| formula | symmetry | case | method | remark | calculated band gap [eV] | measured |
|---|---|---|---|---|---|---|
| MgMnOSe | Pm | -1% biaxial strain in the (010) plane | DFT (PBEsol) | - | 0.00 | - |
| WMoS₃Se | - | sheet | DFT (PBEsol) | - | 1.81 | - |
| monoclinic caustic soda | P2₁/m, #11 | [100] axis strained uniaxially by -3% | HSE06@PBE | - | 4.55 | - |
| ordered Mo₀.₂₅W₀.₇₅Te₂ | - | sheet | HSEsol | - | 1.64 | - |
| Sn₂ZrTiO₆ | Pmm2, #25 | using the Pb₂ZrTiO₆ cell parameters | DFT (r2SCAN) | - | 1.84 | - |
| Li2TiMoO6 | R3 | - | DFT (r2SCAN) | - | 2.92 | - |
| GaBN₂ | P-6m2, #187 | - | hybrid DFT (HSE06) | - | 2.67 | - |
| PbSnO2 | P4mm | +2% uniaxial strain along [001], other dimensions held | HSE06@PBE | - | 1.22 | - |
| In₅AlAs₆ | Cm, #8 | +3% strain along the [100] axis, no transverse cell relaxation | DFT (PBE) | - | 0.00 | - |
| MoN | C2/m | - | rev-vdW-DF2 | - | 0.00 | MoN (P63mc): band gap 0 eV (a metal, no gap) |
| t-tellurium | - | [1-100] axis strained uniaxially by -4.5% | PBE+D3(BJ) | doubtful: the gap is so narrow that the bands may be crossed or inverted | 0.02 | unstrained Te (P3121): band gap 0.32 eV (300 K, direct) |
| CuZnSn₂O₆ | R3, #146 | - | DFT (PBEsol) | - | 0.00 | - |
| HfSnO₄ | P-4m2, #115 | under an applied pressure of 3 GPa | PBE0@PBE | - | 4.24 | - |
| TiO₂ (titanium(IV) oxide) | Fm-3m, #225 | using the HfO₂ cell parameters | WC | - | 0.97 | unstrained TiO2 (phase not stated): band gap 3.0 eV (298 K) |
| KScHf₂O₆ | Pmm2, #25 | - | DFT (r2SCAN) | - | 4.20 | - |
| ordered Sn₀.₅Ge₀.₅O₂ | P-42₁m, #113 | - | DFT (PBE) | - | 0.71 | - |